rock salt BaSe (space group Fm-3m) / HSE06 hybrid DFT / theoretical band gap: 2.81 eV [experiment: band gap 3.7 eV]
Sm2RhZn (space group Fm-3m) / DFT (PBE) / density: 8.59 g/cm³ / energy above competing phases: 50 meV/atom / states at Fermi level: 0.64 per eV per atom
Tm2CuIn (space group Fm-3m) / r2SCAN meta-GGA / formation energy: -0.39 eV/atom
CsBeAuS2 (space group Fmmm) / HSEsol / magnetic moment: 0.00 μB/atom
NiAs-type MnSe / spin-polarised G0W0@HSE06 / margin from the conduction edge up to the lowest empty d level by G0W0 from HSE06: 0.00 eV
CsOsCl6 (space group R-3) / HSE06 hybrid DFT / largest atomic moment: 1.73 μB / magnetisation: 0.00 T / lead of parallel spins over the best other order: -8 meV per magnetic atom
anticotunnite Cs2Se / HSE06 hybrid DFT / theoretical least direct gap: 2.89 eV
Ni3TeO6 (space group R-3) / r2SCANh / formation energy: -1.32 eV/atom [experiment: Ni3TeO6 (R3): formation enthalpy -1265 kJ/mol (powder, 298 K, transpiration vapour pressure)]
NH4H2PBr2 (space group P21/m) / r2SCAN+D4 / volume: 16.5 Å³/atom
inverse trirutile Mn2TeO6 (space group P42/mnm) / r2SCAN+U / density: 5.61 g/cm³ / energy above competing phases: -40 meV/atom [experiment: density 5.72 g/cm³ (trirutile, powder, X-ray density)]
Mn3Cr4As2Te6 (space group R-3m) / r2SCAN+rVV10 / volume: 22.7 Å³/atom
YMoSbO6 (space group P-421m) / r2SCAN+rVV10 / volume: 14.2 Å³/atom
Cs4BeP2 (space group C2/m) / HSE06 hybrid DFT / theoretical band gap: 2.23 eV
Eu2Ta2O7Cl2 (space group C2/m) / r2SCAN meta-GGA (remark: the magnetic order is undecided) / largest atomic moment: 6.00 μB / magnetisation: 0.74 T / lead of parallel spins over the best other order: 1 meV per magnetic atom
FeTeSe (space group P213) / r2SCAN meta-GGA / volume: 22.2 Å³/atom
FeCoSi (space group P-3m1) / DFT (PBE) / largest atomic moment: 2.77 μB / magnetisation: 1.03 T / size of the spin polarisation at Fermi level: 9 % / lead of parallel spins over the best other order: 32 meV per magnetic atom